First-principles data

We ran PBEsol on ScGeSi in Cmcm and found that its V/N is 17.1 Å³ per atom.
When BScSi in P-6m2, No. 187 is calculated with r²SCAN, the V/N is 13.0 Å³ per atom.
We ran r²SCAN on antifluorite potassium oxide in Fm-3m, No. 225 and found that its V/N is 21.5 Å³ per atom. When it is measured, the volume is 22.22 Å³/atom (diffraction).
We ran r²SCAN on Ge2HgSr5 in I4/mcm, No. 140 (spin-restricted) and found that its V/N is 34.7 Å³ per atom.
We ran r²SCAN on Nb4C3 in Pm-3m and found that its V/N is 12.6 Å³ per atom.
We ran r²SCAN on BaSi2O4(OH)2·2H2O in P21/c and found that its V/N is 10.3 Å³ per atom. In the lab, it shows a volume of 10.32 Å³/atom (diffraction).
We ran r²SCAN+rVV10 on Rb2B4O7 (rubidium tetraborate) in Fdd2, No. 43 and found that its V/N is 13.9 Å³ per atom. Measurements on Rb2B4O7 (P-1) find a volume of 12.80 Å³/atom (diffraction).
When Cl3Sn in C2, No. 5 is calculated with r²SCAN+rVV10, the V/N is 29.1 Å³ per atom.
When BiCsLiO4Rb in Cmc21, No. 36 is calculated with r²SCAN, the V/N is 20.5 Å³ per atom.
We ran r²SCAN on NZr6 in P-31m, No. 162 and found that its V/N is 20.7 Å³ per atom.
When BaFHO in Pmn21, No. 31 is calculated with r²SCAN, the V/N is 17.5 Å³ per atom.
We ran r²SCAN on F8In4Si in P-1, No. 2 and found that its V/N is 16.9 Å³ per atom.
We ran r²SCAN on SrHgGeSe4 in Ama2 and found that its V/N is 28.5 Å³ per atom. Experimentally, it has a volume of 27.61 Å³/atom (293 K, diffraction).
We ran r²SCAN+rVV10 on RbLiO in P4/nmm and found that its V/N is 14.9 Å³ per atom. In the lab, RbLiO (Pnma) shows a volume of 17.11 Å³/atom (diffraction).
We ran r²SCAN on Nowotny–Juza AsLiMg and found that its V/N is 19.5 Å³ per atom.
When Cs3P3Rb2Th in C2/m, No. 12 is calculated with r²SCAN+rVV10, the V/N is 40.7 Å³ per atom.